Simulation summary

ZrSn2N4 [R3m] was studied in rev-vdW-DF2 (remark: doubtful: it includes the strain energy of another functional's geometry), where its heat of formation equals -0.3 eV/atom. tetragonal TiZrBa2O6 [P4/mmm, #123] (+3% uniaxial deformation along [110], cell otherwise fixed) was studied in DFT (PBEsol), where its theoretical band gap equals 1.7 eV. Experimentally, unstrained TiZrBa2O6 (alloy, Pm-3m) has a band gap of 3.3 eV (diffuse reflectance). Within DFT (PBE), hexagonal WO3 [P6/mmm] is found to have a theoretical band gap of 0.7 eV. In the lab, WO3 (hexagonal, P6/mmm) shows an optical gap of 3.17 eV (nanostructure, hydrothermal nanosheet film grown with 20% ethanol, UV-Vis Tauc plot). Within MACE-MPA-0 (machine-learned potential), rhombohedral Bi2LiAgO6 [R3, #146] is found to have an isotropic shear modulus μ (Hill approximation) of 29.88 GPa, a Young's modulus (Voigt–Reuss–Hill average) of 80.36 GPa, a C11 of 142.8 GPa, a C12 of 79.84 GPa, a C13 of 56.91 GPa and a C33 of 114.6 GPa. Within DFT-LDA, tetragonal NbKO3 [P4mm, #99] (ε_biax = +0.75% in the (001) plane) is found to have a theoretical band gap of 1.5 eV. Within HSE06@PBE, hexagonal ordered In0.5Ga0.5Se [P6_3mc, #186] (-1.5% (0001) biaxial strain, out-of-plane dimension fixed) is found to have a theoretical band gap of 1.4 eV. Within DFT-LDA, Sb2WO6 [Aea2] is found to have a lattice parameter a of 5.290 Å, a length of lattice vector b of 16.57 Å, a cell parameter along the c axis of 5.368 Å, a crystal density of 7.388 g/cm^3 and a mean nearest-neighbour distance of 1.925 Å. As measured, Sb2WO6 (tungstibite, P21212) has a density of 6.9 g/cm³ (single crystal). Within DFT (PBE), tetragonal Zr2LaNaO6 [P4/mmm, #123] (P = 4 GPa) (remark: doubtful) is found to have an average electron effective mass of 0.63 m_e. orthorhombic Sn2NiAg5 [Pmmn, #59] (ε_biax = -1.6% in the (100) plane) was studied in PET-OMat-S (machine-learned potential), where its strain energy E_s equals 2.885 meV atom⁻¹ and its average of the two in-plane principal stresses (tension taken as positive) equals -1.615 GPa. PbTaNb2O6 [Amm2] was studied in DFT-LDA, where its crystal density equals 8.953 g/cm^3, its mean nearest-neighbour distance equals 2.051 Å, its lattice parameter a equals 2.846 Å, its length of lattice vector b equals 11.93 Å, its cell parameter along the c axis equals 7.319 Å and its average nearest-neighbor distance at the 12-coordinate Pb site equals 2.831 Å. trigonal Sc2AlN3 [P-3m1, #164] was studied in DFT (PBE), where its elastic Debye temperature θ_D equals 882.2 K. monoclinic Fe2BiScO6 [C2/m, #12] was studied in MACE-MPA-0 (machine-learned potential), where its volume equals 12 A^3/atom. hexagonal Cu3PSb [P-6m2, #187] was studied in PBE+D3, where its heat of formation equals 0.2 eV/atom. monoclinic WVSi4 [C2/m, #12] was studied in DFT (PBEsol), where its DOS within ~0.2 eV of E_F equals 0.327 states/eV per atom. Within PET-OMAD-S (machine-learned potential), CsCl-type PdLi [Pm-3m] (remark: without LO-TO splitting) is found to have a highest optical phonon frequency at Γ of 388 cm⁻¹. Ba2SrTi3O9 [P-3m1] was studied in rigid-ion Morse (force field) (remark: without LO-TO splitting), where its highest optical phonon frequency at Γ equals 760 cm⁻¹.